First-principles data

Within HSE06+D3(BJ), KGaSSe (R3m) is found to have a calculated direct band gap of 2.365 eV.
Within HSEsol, Mg4HgSe2Te3 (Imm2) is found to have a polycrystalline transverse sound velocity of 1.770 km/s and a Debye characteristic temperature from elastic data of 190.4 K.
silica (C2) (-2.4% biaxial strain in the (010) plane) was studied in DFT-HSE06, where its lowest zone-centre optic mode frequency (negative when imaginary) equals 39.56 cm⁻¹.
Ag2Al2STeSe2 (C2) (+1% biaxial strain in the (001) plane) was studied in r²SCAN+D4, where its calculated E_gap equals 1.77 eV.
Within N12-SX, RbK3Na2As2 (P3m1) (-1% uniaxial strain along [11-20]) is found to have a V/N of 32.4 Å³/atom.
Within DFT-r2SCAN, Mg2Zr3O8 (C2/m) is found to have an average distance from the Mg site to its 6 nearest neighbors of 2.296 Å.
Within DFT (LDA), MgCdZn3O5 (Imm2) is found to have a formation energy from the elements of -1.81 eV/atom.
Measurements on SiC (4H, P63mc) at ambient pressure find a density of 3.2 g/cm³. silicon carbide (I2_12_12_1) (at 20 GPa) was studied in DFT-r2SCAN, where its lattice parameter along the a axis equals 4.224 Å, its cell length b equals 4.340 Å, its length of lattice vector c equals 8.765 Å, its crystallographic density Dx equals 3.315 g cm⁻³, its average distance from each atom to its closest neighbor equals 1.743 Å and its shortest bond length from C to its first coordination sphere equals 1.572 Å.
Within BEEF-vdW, BaCaH2O2At2 (Cm) is found to have a calculated E_gap of 2.78 eV.
Within AM05, calcium peroxide (Cmcm) (+1.5% biaxial strain in the (001) plane) is found to have a V/N of 14.5 Å³/atom.
Within r²SCAN+D3(BJ)-ATM, Al5NPAs3 (Cm) is found to have a V/N of 19.1 Å³/atom.
V2WSi6 (C222) was studied in PET-OMat-S (machine-learned potential) (remark: without LO-TO splitting), where its highest phonon wavenumber at q = 0 (without LO–TO splitting) equals 436 cm⁻¹.
HfRuAl2 (F-43m) was studied in DFT-r2SCAN, where its Hill-averaged shear modulus GH equals 41.70 GPa, its E_Hill equals 115.6 GPa, its C11 equals 177.5 GPa, its C12 equals 164.0 GPa and its C44 equals 108.9 GPa.
Within r²SCANh, MgCdSn2As4 (I-4) is found to have a calculated direct band gap of 0.914 eV.
VTi2SiC4 (P3m1) was studied in r²SCAN+SOC, where its formation energy from the elements equals -0.22 eV/atom.
BaMgPd2Ag2 (P-3m1) was studied in PET-OMAD-S (machine-learned potential), where its formation energy from the elements equals -0.27 eV/atom.
Zr7Au (P4/mmm) was studied in DFT-PBEsol, where its V/N equals 21.0 Å³/atom.
Within SevenNet-0 (machine-learned potential), SnPbGe3Si3 (Pm) (-1.6% biaxial strain in the (001) plane) is found to have a lowest zone-centre optic mode frequency (negative when imaginary) of 40.20 cm⁻¹.
Within DFT-PBEsol, Ca2Zn4Al3Ga (C222) is found to have a formation energy from the elements of -0.31 eV/atom.
Tl2CdGeS4 (I-42m) was studied in DFT (LDA), where its calculated direct band gap equals 0.817 eV.
MgGeN2 (R-3m) was studied in N12, where its electron effective mass m* equals 0.42 m_e.
Within AM05, TaAu6Al (P4/mmm) is found to have a density of states within about 0.2 eV of the Fermi energy of 0.324 states/eV per atom.
Experiment gives Cd0.5Hg0.5O (C2/m) a volume of 15.04 Å³/atom (diffraction). ordered Cd0.5Hg0.5O (P6_3/mmc) was studied in MACE-MPA-0 (machine-learned potential), where its V/N equals 17.3 Å³/atom.
Within DFT-r2SCAN, ordered ZnS0.75Se0.25 (Pmn2_1) is found to have a calculated E_gap of 2.53 eV.